Calculated properties

| formula | symmetry | case | functional | remark | magnetic moment [μB/atom] | experimental value |
|---|---|---|---|---|---|---|
| GdGa₃O₆ | R3 | under uniaxial strain of -1.2% in the [0001] direction | PBEsol | - | 0.70 | - |
| NiMoO₃ | R-3 | +2% biaxial strain parallel to (0001), zero out-of-plane strain | r2SCAN+rVV10 | - | 0.20 | - |
| MnF3 | Pm-3m | - | WC | - | 1.00 | - |
| CoNiAg4 | P4/mmm | - | PBEsol+SOC | - | 0.29 | - |
| rhombohedral BFO | R3c | +2% biaxial strain parallel to (10-10), zero out-of-plane strain | AM05 | - | 0.00 | BiFeO3 (perovskite): saturation moment per atom = 0.01 μB (in a saturating field, 5 K, weak ferromagnetism of canted antiferromagnet, epitaxial film, SQUID magnetometry) |
| CrGa₂Te₄ | P-3m1 | - | PBEsol | - | 0.52 | - |
| Rh₂CoNi | C2/m | - | r2SCAN | - | 1.09 | - |
| TaCo₂Ni | P4/mmm | in the unit cell of TaRh₂Ni | PBEsol | - | 0.21 | - |
| hcp Ni | P63/mmc | +3% shear strain between [1-100] and [11-20] | r2SCAN | - | 0.69 | unstrained Ni (Fm-3m): saturation moment per atom = 0.616 μB |
| V2PtS4Se2 | P3m1 | - | r2SCAN+rVV10 | - | 0.23 | - |
| Sr₂MnSnO₆ | I4/m | - | DD-r2SCANH | - | 0.30 | - |
| Fe₂BiSbO₈ | Immm | +2.4% strain along the [100] axis, no transverse cell relaxation | TASK | - | 0.00 | - |
| PRhF₆ | R-3 | - | WC | - | 0.25 | - |
| Cd₂MnI₅Cl | Cm | under uniaxial strain of +3% in the [100] direction | r2SCAN+rVV10 | - | 0.56 | - |
| MnIn₂S₂Se₂ | P1 | - | HSE06 | - | 0.71 | - |
| Ir₂Ni | P-3m1 | under uniaxial strain of +2% in the [11-20] direction | LDA | - | 0.00 | - |
| HfFe₂Pd₉ | P-3m1 | - | optB88-vdW | not the ground state | 0.69 | - |
| ZrIrPtNi | Pmmm | - | r2SCAN+rVV10 | - | 0.15 | - |
| MnCoNi₄ | Pmm2 | - | PBEsol | - | 1.00 | - |
| Rb₄RuO₄ | C2/m | +1.12% shear deformation between [100] and [010] | r2SCAN+D3(BJ)-ATM | - | 0.22 | - |
| Cs₂PuBr₅Cl | Cm | - | TM | - | 0.44 | - |
| ScRh2Ni | P4/mmm | on the lattice of ScRh2Pt | PBEsol+SOC | - | 0.00 | - |
| Mn2Cd2SSe3 | R3m | - | HSEsol | not the ground state | 1.25 | - |
| VCrNbC₃ | C2 | - | HSE06 | - | 0.38 | - |